PBE+U predicts that the sodium nickel iron oxide Na₄NiFe₂O₆ (space group C2/m) has a net moment of 0.0 μB per atom. PET-OMAD-S (machine-learned potential) gives B₃SbN₂As₂ (space group P3m1) a volume of 13 Å³ per atom. SevenNet-0 (machine-learned potential) predicts that the palladium nickel platinum germanide Pd₂NiPtGe₄ (space group Pm) (-1.6% equibiaxial strain in (001)) has an energy relative to the unstrained cell of 2.841 meV/atom and a mean in-plane stress, positive in tension of -1.829 GPa. r2SCAN predicts that YLuSbBi (space group R3m) has a density of states within about 0.2 eV of the Fermi level of 0.116 states/eV per atom. PBE predicts that LiInO2 (space group Cmmm) has a density of 4.653 g/cm³, a mean distance to the nearest neighbour of 2.010 Å, a lattice constant a of 7.705 Å, a lattice constant b of 8.287 Å, a lattice constant c of 3.438 Å and a mean distance from the In site to its 4 nearest neighbours of 2.096 Å. SevenNet-l3i5 (machine-learned potential) predicts that the titanium niobium nitride Ti₄NbN₅ (space group C2/m) has a volume of 10 Å³ per atom. MACE-MPA-0 (machine-learned potential) predicts that the sodium lanthanum zirconium oxide NaLaZr₂O₆ (space group P4/mmm) (at p = 16 GPa) has a volume of 13 Å³ per atom. PBE+D3(BJ) predicts that the vanadium tungsten molybdenum sulfide V₂WMoS₈ (space group Pmm2) (+3% equibiaxial strain in (010)) has a volume of 18 Å³ per atom. r2SCAN predicts that calcite calcium carbonate (+1.6% biaxial (0001) strain at constant perpendicular cell length) has a hole mass (harmonic mean over directions) of 2.805 m_e, an energy relative to the unstrained cell of 3.631 meV/atom and a mean in-plane stress, positive in tension of 3.358 GPa. r2SCAN gives Nb₅MoC₃B₃ (space group P3m1) an energy of formation of -0.5 eV per atom. LDA predicts that Janus SnSSe (space group P3m1) has an energy of formation of -0.4 eV per atom. PBE+D3(BJ) predicts that Au₂CuClBr₂ (space group P3m1) has a density of 8.746 g/cm³, a mean distance to the nearest neighbour of 2.685 Å, a lattice constant a of 3.719 Å, a lattice constant c of 10.34 Å and a mean distance from the Au site to its first shell of neighbours of 2.844 Å. PBE predicts that the yttrium chromium manganese oxide Y₂CrMnO₆ (space group P6̄m2) has a density of states within about 0.2 eV of the Fermi level of 0.236 states/eV per atom, a spin polarisation near the Fermi level of 99.93 % and a largest spin moment on one atom of 3.607 μB. PBEsol gives BaSrTiHfO₆ (space group I4̄) (-1% equibiaxial strain in (110)) a lattice constant c of 7.990 Å, a density of 7.077 g/cm³, a mean distance to the nearest neighbour of 2.115 Å, a shortest distance from Ti to its first shell of neighbours of 1.942 Å, a longest distance from Ti to its first shell of neighbours of 1.984 Å and a strain normal to the (110) plane of 0.616 %. revPBE+D3(BJ) predicts that a 2D sheet of magnesium cadmium chloride MgCdCl₄ (isotropic in-plane strain of +0.75%) has an ionization potential of 7.9 eV. In experiments on Ni (Fm-3m), the ordered moment is 0.62 μB (for Ni, neutron scattering). LDA gives face-centered cubic nickel a density of states within about 0.2 eV of the Fermi level of 1.674 states/eV per atom, a mean Fermi velocity of 2.872 10⁵ m/s, a spin polarisation near the Fermi level of -79.73 % and a largest spin moment on one atom of 0.636 μB. SevenNet-l3i5 (machine-learned potential) predicts that AlIn₃PAs₃ (space group Amm2) has a volume of 27 Å³ per atom. PET-OMAD-S (machine-learned potential) gives Ti2CdPb (space group Pmmm) (+1.5% biaxial strain in the (001) plane, other dimensions held) (remark: without LO-TO splitting) a top optical phonon of 202 cm⁻¹. PBEsol gives the calcium lead titanium oxide CaPbTi₂O₆ (space group I4̄2m) a density of 6.288 g/cm³, a mean distance to the nearest neighbour of 2.068 Å, a lattice constant a of 5.433 Å, a lattice constant c of 7.855 Å and a mean distance from the Pb site to its 12 nearest neighbours of 2.749 Å. PBE+D3(BJ) gives the tin platinum sulfide SnPtS₄ (space group P3̄m1) a mean electron mass of 0.41 electron masses. PBE predicts that the Ti-Al compound Ti₃Al₅ (space group Pmmm) (under uniaxial strain of +2% in the [100] direction) has a density of states within about 0.2 eV of the Fermi level of 0.603 states/eV per atom. PBE+D3(BJ) predicts that NbMo₃S₄Se₄ (space group P3m1) has a volume of 19 Å³ per atom. PBE predicts that TaSi₃C₄ (space group P3m1) has a bulk modulus of 205 GPa. LAK gives the tin lead sulfide SnPb₂S₃ (space group Immm) (+3% equibiaxial strain in (001)) a volume of 29 Å³ per atom. AM05 gives In3Al2Sb5 (space group I-4m2) (on the lattice of Ga3Al2Sb5) a theoretical band gap of 1.1 eV. PBE predicts that HfZrGeTiO₈ (space group I4̄) has a hole mass (harmonic mean over directions) of 2.127 m_e. r2SCAN gives the barium strontium zirconium oxide BaSrZr₂O₆ (space group Pmm2) (remark: doubtful) a hole mass (harmonic mean over directions) of 1.315 m_e. SevenNet-l3i5 (machine-learned potential) predicts that LaZrNO2 (space group Pmma) has a volume of 15 Å³ per atom. PBE gives the manganese platinum boride Mn₃Pt₉B₅ (space group Amm2) a volume of 13 Å³ per atom. LDA predicts that a 2D sheet of scandium(III) telluride (Sc₂Te₃) (remark: without LO-TO splitting) has a top optical phonon of 260 cm⁻¹. MACE-MPA-0 (machine-learned potential) predicts that SrMgVO4 (space group I4mm) has a volume of 13 Å³ per atom. HSEsol gives ScPb2BiO6 (space group Fm-3m) a theoretical band gap of 3.3 eV.